Computed values

orthorhombic iron diarsenide (FeAs2) (Pnnm, orthorhombic) by r²SCAN => cell volume per atom 15.0 Å^3/atom [observed: volume = 15.23 Å³/atom (diffraction)]
GaBN2 (P-4m2) by LDA => cell volume per atom 8.4 Å^3/atom
monoclinic Cu7 In1 O4 (P2/m, monoclinic), at 4 GPa by PW91 (remark: doubtful: it relaxed to a cell whose proportions differ from the given one's by over 8%) => cell volume per atom 13.3 Å^3/atom
PbMg3S4 (R3m) by PET-MAD-S 1.6+D3(BJ) (machine-learned potential) => cell volume per atom 24.9 Å^3/atom
trigonal Cd2 Mg2 S3 Te1 (P3m1, trigonal) by r²SCAN => cell volume per atom 26.3 Å^3/atom
monoclinic As3 Ga6 P2 Sb1 (Cm, monoclinic) by PET-OMAD-S (machine-learned potential) => cell volume per atom 22.6 Å^3/atom
cubic nickel disilicide (NiSi2) (Fm-3m, cubic), -2.25% uniaxial strain parallel to [110] by GFN1-xTB (tight binding) => cell volume per atom 15.2 Å^3/atom [observed: unstrained NiSi2 (Fm-3m): volume = 13.17 Å³/atom (diffraction)]
trigonal C1 N2 V1 W2 (P3m1, trigonal), at 2 GPa by MACE-MPA-0 (machine-learned potential) (remark: doubtful: it relaxed to a cell whose proportions differ from the given one's by over 8%) => cell volume per atom 11.4 Å^3/atom
trigonal Bi1 Ga1 Ge2 Te5 (P3m1, trigonal), +1% uniaxial strain parallel to [1-100] by rev-vdW-DF2 => cell volume per atom 29.3 Å^3/atom
tetragonal Bi1 O6 Ru1 Sr2 (P4/mmm, tetragonal) by PBEsol => cell volume per atom 13.9 Å^3/atom
tetragonal Hf1 O6 Pb2 Zr1 (P4mm, tetragonal) by MACE-MPA-0 (machine-learned potential) => cell volume per atom 14.9 Å^3/atom
rhombohedral Al2 Ca1 O6 Sn1 (R-3, rhombohedral), at 3 GPa by PBEsol => cell volume per atom 12.1 Å^3/atom